Compound, Symmetry, System, Theory, Remark, Result, observed
Ge₅Si₂, P1̄, "neutral Oᵢ, 28-atom cell", GGA-PBEsol, -, computed width of the largest electronic gap close to EF 0.326 eV; computed E_LUMO − E_HOMO 0.326 eV, -
GaAl₅P₆, C2/m, -, PET-OMat-S (machine-learned potential), -, formation enthalpy -0.29 eV/atom, -
TiVO4, Cmmm, "(010) surface, 13.0 Å film", GGA-PBEsol, -, density of states within about 0.2 eV of the Fermi energy 0.373 states/eV per atom; spin polarization ratio near the Fermi energy 99.64 %; largest atomic spin magnetic moment 0.799 μB, -
LaPt₂GeSi, -, "thin (010)-oriented layer, about 11 Å thick ({100} on the underlying tetragonal axes)", GGA-PBEsol, -, density of states within about 0.2 eV of the Fermi energy 0.454 states/eV per atom, -
Sb2SeTe2, R3m, "sheet, 2 layers", LDA, doubtful, ionization energy 5.54 eV, -
Ag₃Zn, Pm3̄m, -, revPBE, doubtful, density of states within about 0.2 eV of the Fermi energy 0.264 states/eV per atom, -
W2MoS6, Cm, "sheet, 2 layers", PBE+D3(BJ), doubtful, ionization energy 5.26 eV, -
ordered Sn₀.₀₆₂₅Si₀.₄₃₇₅Ge₀.₅, I4̄m2, "neutral Hᵢ, 32-atom cell", r2SCAN+D3(BJ), -, computed E_LUMO − E_HOMO 0.000 eV, -
InS, Fm3̄m, -, r²SCAN, -, cell volume per atom 22.4 A^3/atom, InS (Pnnm): volume 23.29 Å³/atom (diffraction)
CoAl₃, R3̄m, -, EAM (force field), -, isotropic shear modulus μ (Hill approximation) 34.48 GPa; E_Hill 90.30 GPa; elastic modulus C11 127.3 GPa; elastic modulus C12 55.18 GPa; elastic modulus C13 43.38 GPa; elastic modulus C33 176.5 GPa, -
L12 Pt3Fe, Pm-3m, "(111) surface, 8.9 Å film", vdW-DF-cx, not the ground state; doubtful: it includes the strain energy of another functional's geometry, surface energy σ 2.22 J m-2, -
Al6N5P, P3m1, -, GGA-PBEsol, -, density of states within about 0.4 eV of the Fermi energy 0.081 states/eV per atom, -
(112̄0) In₂Al₃P₃As₂ surface, R3m, 6.1 Å film, GGA-PBEsol, -, ionization energy 5.42 eV, -
lautite (CuAsS), -, "(010) surface, 5.6 Å film", rSCAN, -, EA 4.06 eV, -
tetragonal BiOCl, -, -, PBE+D3(BJ), -, cell volume per atom 18.6 A^3/atom, "volume 18.49 Å³/atom (293 K, diffraction)"
(110) ordered Hf₀.₅Ti₀.₅Si₂ surface, F222, 8.4 Å film, optB88-vdW, -, density of states within about 0.2 eV of the Fermi energy 0.585 states/eV per atom, -
Na₃SbO₃, I4̄3m, "P_O, 1 in 12", GGA-PBEsol, -, energy of substitution 5.09 eV, -
cubic Ag₂O, -, "H_O, 1 in 8", PBE+D3, doubtful: it includes the strain energy of another functional's geometry, energy of substitution 0.93 eV, -
Zr2TeSe3, -, sheet, PW91, doubtful: it includes the strain energy of another functional's geometry, formation enthalpy -1.28 eV/atom, -
InGaO₃, R3c, "P_In, 1 in 8", HSE06@PBE, -, computed width of the largest electronic gap close to EF 1.942 eV; computed E_LUMO − E_HOMO 1.599 eV, "undoped InGaO3 (β-Ga2O3 type, C2/m): band gap 3.3 eV (approximate)"
(010) MgZn₂O₃ surface, Imm2, 19.6 Å film, SevenNet-l3i5 (machine-learned potential), -, surface energy σ 0.89 J m-2, -
BaSrZrSnO₆, Pmmm, -, r²SCAN, doubtful: it includes the strain energy of another functional's geometry, ΔH_mix relative to Ba₂ZrSnO₆ (P4/mmm) and Sr₂ZrSnO₆ (P4/mmm) 1.533 meV/atom, -
PdPb₂, I4/mcm, -, GGA-PBE, -, a 7.019 Å; unit cell dimension c 5.938 Å, "a = 6.849, c = 5.833 Å (CuAl2 type, X-ray diffraction)"
TiSn₂SiO₈, P3m1, -, r²SCAN, -, me* 0.77 m_0, -
(112̄0) KCaCO₃F surface, P6̄m2, 12.9 Å film, GGA-PBE, -, EA 1.78 eV, -
AlVSe₄, P2/m, -, PBE+D3(BJ), -, a 5.765 Å; unit-cell edge length b 3.396 Å; unit cell dimension c 6.193 Å; density ρ 5.394 g/cm^3; mean nearest-neighbour distance 2.485 Å; angle β between the conventional lattice vectors a and c 90.22 degrees, -
WP, I41md, "(110) surface, 4.5 Å film", SevenNet-l3i5 (machine-learned potential), -, surface energy σ 1.35 J m-2, -
chalcopyrite CuAlSe₂, I4̄2d, -, GGA-PBE, -, computed width of the largest electronic gap close to EF 0.925 eV; computed E_LUMO − E_HOMO 0.925 eV, band gap 2.67 eV (chalcopyrite)
ZrPtGe2, Pmn21, "(100) surface, 4.1 Å film", GGA-PBEsol, -, computed bandgap 0.00 eV, -
CuZnS₂, P3m1, under +2% of biaxial strain in the (0001) plane, GGA-PBE, -, density of states within about 0.4 eV of the Fermi energy 0.520 states/eV per atom, -
(001) B20 MnSi surface, -, 6.8 Å film, GGA-PBEsol, -, magnetic moment per atom 0.87 μ_B/atom, -
LiOsO3, R-3c, "(11-20) surface, 5.1 Å film", GGA-PBEsol, -, mean nearest-neighbour distance 1.867 Å; distance between the top and bottom atomic planes of the slab 4.800 Å; shortest interatomic distance d_min 1.758 Å, -